Simulation summary

Li2O (space group Pn-3m)
functional: PBEsol
lowest optical-branch frequency at the BZ center (negative for an imaginary mode): -75.53 cm^-1

cubic STO, uniaxially strained by +2% along [001]
functional: PET-OMat-S (machine-learned potential)
lowest optical-branch frequency at the BZ center (negative for an imaginary mode): -215.0 cm^-1

VPt2Se4Te2 (space group P-3m1), at 4 GPa
functional: PBE+D3(BJ)
V/N: 20.5 A^3/atom

tetragonal Nb₄N₃, (100)-plane biaxial strain: +3%
functional: PBEsol
lattice constant c: 8.843 Å
mass per unit volume: 8.006 g cm⁻³
mean NN distance: 2.166 Å
shortest Nb nearest-neighbour distance: 2.159 Å
longest Nb bond length in the first coordination shell: 2.247 Å
strain component in the direction normal to (100): -1.015 %
measured: unstrained Nb4N3 (γ, I4/mmm): a = 4.386, c = 8.683 Å; unstrained NbN0.75 (alloy, tetragonal, I4/mmm): density 8.32 g/cm³ (300 K, 42.9 at.% N)

monoclinic yttrium scandium indium nitride YSc₂InN₄ (space group P2/m), uniaxially strained by +1% along [001]
functional: PBE
lowest optical-branch frequency at the BZ center (negative for an imaginary mode): 108.8 cm^-1

CdZnSeTe (space group P3m1)
functional: PET-MAD-S 1.6 (machine-learned potential)
remark: without LO-TO splitting
maximum zone-center phonon frequency (no LO-TO splitting): 201 cm^-1

trigonal tungsten titanium rhenium sulfide WTi₂ReS₈ (space group P3m1)
functional: PBE+D3(BJ)
theoretical energy gap: 0.00 eV

orthorhombic intermetallic MnFePdPt (space group Pmm2)
functional: PBEsol
remark: not the ground state
DOS within ~0.2 eV of EF: 0.873 states/eV per atom
average band velocity magnitude at EF: 3.352 10⁵ m/s
spin polarization around the Fermi energy: -39.47 %
maximum spin magnetic moment on a single atom: 3.439 μB

rhombohedral barium nickel rhenium oxide Ba₄NiRe₂O₁₂ (space group R3m)
functional: PBE+U
net magnetic moment μ: 0.10 μB/atom

monoclinic ordered PdNiSi₀.₅Ge₁.₅ (space group Pm), uniaxially strained by +3% along [100]
functional: r2SCAN
unit cell dimension a: 5.649 Å
unit cell dimension b: 3.401 Å
lattice constant c: 6.038 Å
mass per unit volume: 8.248 g cm⁻³
mean NN distance: 2.387 Å
shortest Si nearest-neighbour distance: 2.357 Å

L12 Ni₃Fe
functional: LAK
net magnetic moment μ: 1.37 μB/atom
measured: saturation moment per atom 1.183 μB (magnetic induction)

tetragonal intermetallic Ti₂Ru₄RhAl₃ (space group P4mm), (110)-plane biaxial strain: -1.5%
functional: PBEsol
strain component in the direction normal to (110): 1.111 %

monoclinic ordered Sn₀.₇₅Ge₀.₂₅O₂ (space group Cm)
functional: PBE
V/N: 13.6 A^3/atom

K2AgCoF6 (space group Fm-3m)
functional: PBE
DOS within ~0.2 eV of EF: 0.991 states/eV per atom
spin polarization around the Fermi energy: -69.78 %
maximum spin magnetic moment on a single atom: 2.669 μB

CuZnSn2O6 (space group R3), on the lattice of CdZnSn2O6
functional: PBE
net magnetic moment μ: 0.10 μB/atom

alpha-silver antimony sulfide (space group C2/c), uniaxially strained by +1.5% along [001]
functional: MACE-MPA-0 (machine-learned potential)
V/N: 24.8 A^3/atom
measured: unstrained AgSbS2 (C2/c): volume 23.17 Å³/atom (diffraction)